Formula	Space group	System	Functional	Remark	Result	measured
BiScSTe2	R3m	sheet, 1 layer	PBEsol	-	calculated minimum direct band gap 0.942 eV	-
AlBN2	P3m1, no. 156	-	PBEsol	-	volume per atom 8.2 Å3/atom	-
MgZn2S3(0 1 0) surface	Cm, no. 8	5.7 Å film	SCAN	-	CBM depth below vacuum 2.89 eV	-
Na2HgO2	I4/mmm	(110) surface, 4.9 Å film	PBE0@PBE	-	VBM depth below vacuum 6.45 eV	-
CeNi2SiGe	I4mm, no. 107	-	PET-OMat-S (machine-learned potential)	-	K0 121 GPa	-
La2ScAlO6	R-3, no. 148	neutral Sc-on-La antisite, 30-atom cell	PBE	doubtful: the cell, or its vacuum, may be too small for this result	mean radial shift ⟨Δr⟩ of the defect's first neighbours (negative if inward) -0.313 Å; displacement d_max of the most displaced host atom 0.321 Å	-
SnHf2SiO8	Pm	-	r²SCAN+rVV10	doubtful: it includes the strain energy of another functional's geometry	ΔEf -3.11 eV per atom	-
Pt3Ni4Ge3Si	P3m1	Sb substituting for Ge (next to 3 Ni and 3 Pt), 16.7% Sb	r2SCAN	-	unit-cell parameter a 3.879 Å; cell parameter along the c axis 12.39 Å; doped-site bond distance d_avg, averaged over the 6 nearest neighbours 2.634 Å; relative change in mean atomic volume 3.164 %	-
ordered Si0.5Ge0.25Sn0.25	P3m1, no. 156	neutral Sn monovacancy, 36-atom cell, from the pure elements	PBE	doubtful	formation enthalpy 1.34 eV	-
wurtzite SiC	-	In-on-Si substitution, 1 in 18	SevenNet-l3i5 (machine-learned potential)	-	substitution energy 3.20 eV	-
high-temperature clinoenstatite (MgSiO3)	-	(0 0 1) facet, 9.8 Å film	PBEsol	-	specific surface energy 1.14 J/m^2	-
SnGe2SeTe2(11-20) surface	P3m1, no. 156	6.4 Å film	HSE06	doubtful: the cell's symmetry or starting geometry may have kept it from a lower structure	calculated bandgap 0.99 eV	-
WMo2	P-3m1	(0001) surface, 13.6 Å film	r²SCAN+rVV10	doubtful: it includes the strain energy of another functional's geometry	specific surface energy 3.69 J/m^2	-
dhcp Co	P63/mmc	(0001) surface, 14.1 Å film	PBE	-	specific surface energy 2.07 J/m^2	Co (Fm-3m): mean surface energy 2.282 J/m² (high temperature, near melting point)
CuAlTe2	P3m1, no. 156	-	PBE	doubtful	C44 14.74 GPa; VRH Poisson's ratio 0.331	-
LiCrAsBr	P3m1, no. 156	-	PBE	-	largest on-site spin moment 2.895 μ_B	-
SnSi2Ge3	P3m1, no. 156	-	SevenNet-l3i5 (machine-learned potential)	-	C44 25.94 GPa; VRH Poisson's ratio 0.313; empirical Vickers hardness estimate 4.297 GPa; longitudinal wave speed cL in a polycrystal 4.818 km/s; transverse elastic wave velocity in the polycrystal 2.516 km/s; θD from elastic constants 289.8 K	-
HfTiSi6O16	C2, no. 5	-	PBE	doubtful: it includes the strain energy of another functional's geometry	alloy formation enthalpy from the C2 parent compounds TiSi3O8 and HfSi3O8 -0.818 meV/atom	-
KRb3F2Cl2	Pm, no. 6	-	PBEsol	doubtful	reciprocal of the direction-averaged inverse hole effective mass 6.438 m_e	-
SiGe2N4	I-42d, no. 122	-	PBEsol	-	calculated density 5.080 g/cm³; average nearest-neighbour interatomic distance 1.773 Å; unit-cell parameter a 6.734 Å; cell parameter along the c axis 6.613 Å; average distance d_avg from Si to the 4 nearest atoms 1.743 Å; average distance d_avg from Ge to the 4 nearest atoms 1.850 Å	-
ThAu	Cmcm, no. 63	neutral Au self-interstitial, 24-atom cell	r2SCAN	-	displacement d_max of the most displaced host atom 0.557 Å	-
Mg2SnO4	Pbam	(100) surface, 10.4 Å film	rigid-ion Morse (force field)	-	specific surface energy 1.73 J/m^2	-
SiGeC14	Imm2	-	PET-OMat-S (machine-learned potential)	-	Voigt–Reuss–Hill shear modulus 279.3 GPa; isotropic Young's modulus in the Voigt–Reuss–Hill (VRH) scheme 643.6 GPa; max. Γ phonon freq. (computed cell) 1189 1/cm; alloy formation enthalpy from the Amm2 parent compounds SiC7 and GeC7 1.364 meV/atom	-
CoRu(11-20) surface	R-3m, no. 166	9.0 Å film	LDA	-	magnetization M 0.51 μ_B/atom	-
rosiaite-type SrSb2O6(11-20) surface	-	5.4 Å film	r2SCAN	-	calculated bandgap 2.72 eV	bulk SrSb2O6 (P-31m): band gap 5.0 eV (powder, optical)
ordered AlP0.5As0.5	P3m1, no. 156	-	GFN1-xTB (tight binding)	-	max. Γ phonon freq. (computed cell) 394.2 1/cm	-
Ag	Fm-3m	-	optB88-vdW	-	D(E) averaged from about 0.4 eV below to about 0.4 eV above EF 0.308 states/eV per atom; Voigt–Reuss–Hill shear modulus 27.28 GPa; isotropic Young's modulus in the Voigt–Reuss–Hill (VRH) scheme 74.45 GPa; C11 110.6 GPa; C12 81.92 GPa; C44 41.91 GPa	shear modulus 30.3 GPa (293 K, isotropic aggregate), Young's modulus 81 GPa (fcc, 293 K), C11 122.2 GPa (fcc, single crystal, 298 K, adiabatic), C12 92 GPa (fcc), C44 46.1 GPa (fcc, 298 K)
Ca2MgP2O8	R-3m	-	PBE	doubtful: the cell and its end members may not have kept one structure	alloy formation enthalpy from the R-3m parent compounds Ca3P2O8 and Mg3P2O8 26.03 meV/atom	-
NiCu5	P4/mmm	(110) surface, 5.3 Å film	PBE	doubtful: it includes the strain energy of another functional's geometry	specific surface energy 1.60 J/m^2	-
ilmenite-type LiNbO3(0001) surface	-	9.4 Å film	LDA	-	calculated bandgap 4.00 eV	bulk LiNbO3 (trigonal, R3c): band gap 4.0 eV
BiSb3Se3Te3(0 1 0) surface	Cm, no. 8	8.3 Å film	HSEsol	-	VBM depth below vacuum 5.40 eV	-
ordered Zr0.75Ti0.25O2	I-42m, no. 121	neutral Zr monovacancy (8-fold site), 24-atom cell, from the pure elements	PBE	doubtful	formation enthalpy 16.02 eV	-